Computed values

DFT-PBEsol gives the (100) surface of Hg5S2Te3 (space group I-4m2) (4.4 Å film) (remark: doubtful: the cells may differ in a second way, such as a distortion that only some of them made, so their differences needn't come from the stated change) an electron affinity of 4.15 eV. DFT-r2SCAN gives Al2GeNi4Si5 (space group P1, triclinic) a calculated energy gap of 0.00 eV. DFT-PBEsol predicts that strontium-site rubidium in orthorhombic CuO2Sr (25% Rb doping) has a DOS near EF (about ±0.4 eV) of 0.205 states/eV per atom. HSE06+BSE gives AgO2Sc (space group C2/m, monoclinic) an optical reflectivity at a wavelength of 589 nm of 17.65 % and a refractive index at 589 nm of 2.449. SevenNet-0 (machine-learned potential) gives Au2PSr (space group I-4m2, tetragonal) an isotropic shear modulus μ (Hill approximation) of 10.41 GPa, a Hill Young's modulus EH of 29.69 GPa, an elastic stiffness constant C11 of 91.35 GPa, an elastic stiffness constant C12 of 58.60 GPa, an elastic stiffness constant C13 of 53.95 GPa and an elastic stiffness constant C33 of 82.43 GPa. HISS predicts that Fe substituting for Hg in montroydite (HgO) (space group Pnma) (1 in 16) (remark: doubtful: the moment doesn't fit the electron count, so bands are partly filled on this k-mesh) has a calculated largest energy gap near the Fermi level of 2.210 eV, a calculated energy gap between occupied and unoccupied states of 0.000 eV, a net spin magnetization integrated over the cell of 4.25 Bohr magnetons and a largest single-site spin moment (m_max) of 3.984 Bohr magnetons. In the lab, undoped HgO (montroydite, Pnma) shows a band gap of 1.9 eV. DFT-r2SCAN gives gallium-site silicon (next to 6 Mg and 3 Sc) in GaMgSc (space group P31m, trigonal) (1 of 9 replaced) an energy of substitution of 0.25 eV. DFT-r2SCAN predicts that the (010) double perovskite strontium yttrium tantalate surface (film 11.7 angstroms in thickness) has a calculated lowest direct band-gap energy E_dir of 4.009 eV. When bulk Sr2YTaO6 (P21/c) is measured, the band gap is 4.7 eV (powder, diffuse reflectance). DFT-HSE06 gives sulfur-site bromine (site 1 of 2) in 4H-zinc sulfide (1 of 16 replaced) a calculated largest energy gap near the Fermi level of 3.038 eV and a calculated energy gap between occupied and unoccupied states of 0.000 eV. Experiment gives undoped ZnS (4H, P63mc) a band gap of 3.85 eV. r2SCAN+rVV10 gives a sheet of SnGeTe3 (space group P-31m) (1 layer) (remark: doubtful) a DOS near EF (about ±0.2 eV) of 0.445 states/eV per atom. DFT (LDA) predicts that NiSi2Sr (space group R-3m, rhombohedral) (remark: doubtful: it includes the strain energy of another functional's geometry) has a formation energy per atom of -0.62 eV/atom. DD-r2SCANH gives a neutral palladium vacancy defect in BrF3PdRb2 (space group Amm2, orthorhombic) (28 atoms per supercell) a calculated energy gap between occupied and unoccupied states of 2.383 eV, a net spin magnetization integrated over the cell of 2 Bohr magnetons and a largest single-site spin moment (m_max) of 0.568 Bohr magnetons. r2SCAN+rVV10 predicts that PtAu2Zn (space group P4mm) (remark: doubtful: it includes the strain energy of another functional's geometry) has a formation energy per atom of -0.23 eV/atom. optB88-vdW predicts that a neutral selenium vacancy defect in CdSeTe2Zn2 (space group C222, orthorhombic) (24 atoms per supercell) has a calculated energy gap between occupied and unoccupied states of 0.000 eV. MACE-MPA-0+D3(BJ) (machine-learned potential) predicts that Cs2KMoBr3Cl3 (space group Fmm2) has a volume of 34.4 Å³/atom. DFT-HSE06 predicts that Ni3In (space group Pm-3m) has a DOS near EF (about ±0.4 eV) of 0.311 states/eV per atom, a spin polarization near the Fermi level of -12.79 % and a largest single-site spin moment (m_max) of 0.577 Bohr magnetons. DFT-PBEsol predicts that Sc3Ru2PdIn3 (space group P-62m) has a K0 of 118 GPa. DFT-r2SCAN predicts that zinc-site scandium in Cu2GeTe4Zn (space group I-4, tetragonal) (1 of 4 replaced) has a lattice constant a of 6.066 angstrom, a c lattice constant of 12.10 angstrom, an average nearest-neighbor distance at the 4-coordinate dopant site of 2.788 angstrom and a per-atom volume change ΔV/V0 of 2.296 %. DFT-PBEsol predicts that the (010) Ga2La3Rh4 surface (space group C2/m, monoclinic) (film 8.4 angstroms in thickness) has a DOS near EF (about ±0.2 eV) of 0.720 states/eV per atom. PET-MAD-S 1.6 (machine-learned potential) predicts that a neutral Se vacancy in Pb7S5Se2 (space group I4/mmm) (28-atom cell, from the pure elements) has an E_form of 2.43 eV. PBEsol+DMFT gives LuY2Fe3Co6 (space group R-3m) a largest long-lived d-shell local moment in the paramagnetic state of 1.993 Bohr magnetons and a largest instantaneous d-shell magnetic moment of 2.427 Bohr magnetons. HSE12s+SOC gives the (110) surface of Sc2IrAg (space group Fm-3m) (9.3 Å film) a calculated energy gap of 0.00 eV. DFT-HSE06 predicts that a neutral calcium vacancy defect in Ca2Cu3Ge4Zn (space group P-4m2, tetragonal) (30 atoms per supercell) has a DOS near EF (about ±0.4 eV) of 0.300 states/eV per atom. HSE06+D3 predicts that a sheet of InSbS2Se (space group P21/m) (2 layers) has a mean nearest-neighbor separation of 2.483 angstrom, a vertical distance between the top and bottom atoms of 12.19 angstrom and an average layer spacing d_avg of 6.406 angstrom.